Sr₂Ag₅Zn₅ intermetallic (space group P6mm), +1% (0001) biaxial strain
functional: PW91
remark: doubtful
density of states within about 0.4 eV of the Fermi level: 0.468 states/eV per atom

magnesium zinc oxide MgZn₄O₅ (space group P3m1), +2% uniaxial strain parallel to [11̄00]
functional: rigid-ion Morse (force field)
energy relative to the unstrained cell: 1.449 meV/atom
uniaxial stress, positive in tension: 2.014 GPa

SnS2 (space group Pa-3)
functional: PBE+D3(BJ)
density: 4.824 g/cm³
mean distance to the nearest neighbour: 2.584 Å
lattice constant a: 6.314 Å
shortest distance from Sn to another atom: 2.584 Å
lab value: SnS2 (P-3m1): density = 4.5 g/cm³ (288 to 298 K)

thortveitite-type cadmium pyrovanadate
functional: PW91
remark: doubtful: it includes the strain energy of another functional's geometry
formation energy: -2.0 eV per atom

BaSrTi₂O₆ (BST 50/50) (space group R3m), (0001) biaxial strain, ε∥ = +2%, ε⊥ = 0
functional: rigid-ion Morse (force field)
remark: doubtful
energy relative to the unstrained cell: 12.25 meV/atom
mean in-plane stress, positive in tension: 7.496 GPa

LiZn (space group R-3m), at 3 GPa
functional: AM05
density of states within about 0.2 eV of the Fermi level: 0.311 states/eV per atom
mean Fermi velocity: 9.880 10⁵ m/s

Pt₆GeSi₂ (space group P6̄), (0001) biaxial strain, ε∥ = +3%, ε⊥ = 0
functional: rSCAN
density of states within about 0.2 eV of the Fermi level: 0.199 states/eV per atom

Co₂PtNi intermetallic (space group Pmmm)
functional: GGA-PBEsol
formation energy: 0.0 eV per atom

indium gallium nitride InGaN₂ (space group P3m1)
functional: GGA-PBE
density: 6.376 g/cm³
mean distance to the nearest neighbour: 2.016 Å
lattice constant a: 3.393 Å
lattice constant c: 5.553 Å
mean distance from the N site to its 4 nearest neighbours: 2.081 Å

In2Ga3AlN6 (space group P3m1)
functional: GGA-PBEsol
transverse speed of sound in a polycrystal: 3.635 km/s
elastic Debye temperature: 519.6 K

Ga₄TeSe₃ (space group P3m1)
functional: GGA-PBEsol
computed band gap: 0.4 eV

Eu₂OTe (space group R3̄m)
functional: GGA-PBE
mean Fermi velocity: 1.462 10⁵ m/s
largest spin moment on one atom: 6.600 μB

BaFCl (space group P4/nmm)
functional: SevenNet-l3i5 (machine-learned potential)
elastic constant C44: 15.03 GPa
Poisson's ratio (Hill average): 0.318
longitudinal speed of sound in a polycrystal: 3.667 km/s
transverse speed of sound in a polycrystal: 1.896 km/s
elastic Debye temperature: 218.1 K
lab value: C44 = 20.4 GPa (sound velocities)

InTaAs₂Cl₂ (space group Pm), +0.8% (001) biaxial strain
functional: PBE+D3(BJ)
energy relative to the unstrained cell: 0.426 meV/atom
mean in-plane stress, positive in tension: 0.421 GPa

YOCl (yttrium oxide chloride), freestanding sheet, with the lattice vectors of BiOCl
functional: r²SCAN
ionization energy: 7.8 eV

Sc₂Ge₂Te₅ (space group P3̄m1)
functional: HSE
computed band gap: 1.1 eV